Task: estimate the r2SCAN meta-GGA result for an As-for-Te substitution in CdZn<sub>3</sub>S<sub>3</sub>Te in P3m1, trigonal (1 out of 4) (remark: doubtful: the moment doesn't fit the electron count, so bands are partly filled on this k-mesh).
Answer: net spin magnetisation per cell 0.561 μB and largest on-site spin moment 0.114 μB

Measurements on Te (P3121) find a work function of 4.7 eV (contact potential).
Task: estimate the GGA-PBEsol result for the (10-11) surface of trigonal Te in P3121 (18.9 Å film) (remark: doubtful: the cells may differ in a second way, such as a distortion that only some of them made, so their differences needn't come from the stated change).
Answer: workfunction 4.72 eV

Task: estimate the GGA-PBE result for a two-dimensional crystal of Hf<sub>4</sub>PtS<sub>8</sub>Se<sub>2</sub> in Cm, monoclinic (1L nanosheet).
Answer: E<sub>vac</sub> − E<sub>CBM</sub> 5.05 eV

Q: What does r2SCAN+SOC give for the HfZrCu (1 0 0) surface in I4mm, tetragonal (thickness t = 7.9 Å)?
A: The workfunction is 3.66 eV.

Experiment gives CdS (P63mc) an electron affinity of 4.5 eV (approximate value).
Task: estimate the GGA-PBE result for the cubic CdS (1 1 0) surface in F-43m, cubic (thickness t = 14.4 Å).
Answer: E<sub>vac</sub> − E<sub>CBM</sub> 4.48 eV

Q: What does HSE06@PBE give for the (11-20) surface of InGaPAs in P3m1 (6.2 Å film)?
A: The calculated band gap is 1.65 eV.

Task: estimate the PET-OMat-S (machine-learned potential) result for the Gd<sub>2</sub>O<sub>3</sub> (0001) surface in R-3c, rhombohedral (thickness t = 10.1 Å).
Answer: surface formation energy 1.13 J m-2

Q: What does PET-OMat-S (machine-learned potential) give for Na<sub>2</sub>In<sub>3</sub>Sn<sub>2</sub>Pb in Pmmm, orthorhombic?
A: The formation enthalpy is -0.12 eV/atom.

Q: What does HSEsol give for the InAl<sub>2</sub>P<sub>2</sub>As (11-20) surface in P3m1, trigonal (thickness t = 6.0 Å)?
A: The calculated smallest direct gap is 1.188 eV.

Q: What does RPBE give for Li<sub>2</sub>Pd<sub>3</sub>SN<sub>8</sub> in R-3m, rhombohedral?
A: The N(E) within ~0.4 eV of E<sub>F</sub> is 0.591 states/eV per atom.

Q: What does MACE-MPA-0 (machine-learned potential) give for LiAgH<sub>3</sub> in R3c, rhombohedral?
A: The V/N is 9.6 Å^3/atom.

Task: estimate the r2SCAN meta-GGA result for a neutral vacant Te site in a sheet of Al<sub>2</sub>TeSe (36-atom supercell) (remark: doubtful).
Answer: VBM depth below vacuum 5.48 eV

Task: estimate the GGA-PBE result for Ga<sub>3</sub>P<sub>2</sub>Sb in P3m1, trigonal.
Answer: N(E) within ~0.4 eV of E<sub>F</sub> 0.052 states/eV per atom

Q: What does GGA-PBE give for the Al<sub>2</sub>GaAs<sub>3</sub> (0 1 0) surface in Imm2, orthorhombic (thickness t = 6.1 Å)?
A: The VBM depth below vacuum is 5.18 eV.

Q: What does PET-OMAD-S+D3(BJ) (machine-learned potential) give for a two-dimensional crystal of Ga<sub>2</sub>SeS in P3m1, trigonal (1L nanosheet)?
A: The cleaving energy is 0.47 J m-2.

Q: What does GGA-PBEsol give for the Pt<sub>2</sub>NiCuAl<sub>5</sub> (11-20) surface in P3m1, trigonal (thickness t = 6.1 Å)?
A: The workfunction is 4.65 eV.

Experimentally, bulk Cd2NF (alloy, Fm-3m) has an optical gap of 2.48 eV (298 K, UV-vis diffuse reflectance).
Q: What does RPBE give for the Cd<sub>2</sub>NF (11-20) surface in R-3m, rhombohedral (thickness t = 6.9 Å)?
A: The calculated band gap is 0.00 eV.

As measured, HfTiO4 (orthorhombic alpha-PbO2 type, disordered, Pbcn) has a formation enthalpy of -2034 kJ/mol, or -3.513 eV/atom (powder, 298 K, oxide-melt solution calorimetry with tabulated oxide enthalpies).
Q: What does MACE-MPA-0 (machine-learned potential) give for HfTiO4 in P-421m?
A: The formation enthalpy is -3.42 eV/atom.

As measured, SnO2 (Pa-3) has a bulk modulus of 246 GPa (powder, multi-anvil X-ray diffraction).
Task: estimate the DFT-LDA result for pyrite-type SnO<sub>2</sub>.
Answer: B<sub>0</sub> 214 GPa

Task: estimate the PBE+D3(BJ) result for a Bi-for-Sn substitution (site 2 of 2) in TiSn<sub>2</sub>NbS<sub>8</sub> in P3m1, trigonal (1 out of 6).
Answer: lattice constant a 3.531 angstrom, c 22.94 angstrom, mean distance between the dopant and its 6 nearest neighbours 2.679 angstrom and per-atom volume change ΔV/V<sub>0</sub> 1.194 %

Experimentally, Si3N4 (phase not stated) has a mean surface energy of 1.8 J/m² (clean powder surface).
Task: estimate the GGA-PBEsol result for the β-Si<sub>3</sub>N<sub>4</sub> (0001) surface in P6<sub>3</sub>/m, hexagonal (thickness t = 7.3 Å) (remark: doubtful: it includes the strain energy of another functional's geometry).
Answer: surface formation energy 2.87 J m-2

Q: What does GGA-PBE give for a neutral vacant Ca site in CaAl<sub>2</sub>Si<sub>2</sub> in P-3m1, trigonal (+1% biaxial strain in the (0001) plane, 30-atom supercell)?
A: The N(E) within ~0.4 eV of E<sub>F</sub> is 0.247 states/eV per atom.

Q: What does GGA-PBE give for a (100) surface slab of W<sub>2</sub>MoSi<sub>6</sub> (t<sub>film</sub> ≈ 12 Å, surface ∥ parent {112}_tet)?
A: The workfunction is 4.75 eV.

Q: What does GGA-PBE give for the In<sub>2</sub>AlP<sub>2</sub>Sb (0 1 0) surface in Imm2, orthorhombic (thickness t = 6.3 Å) (remark: doubtful: it includes the strain energy of another functional's geometry)?
A: The surface formation energy is 0.59 J m-2.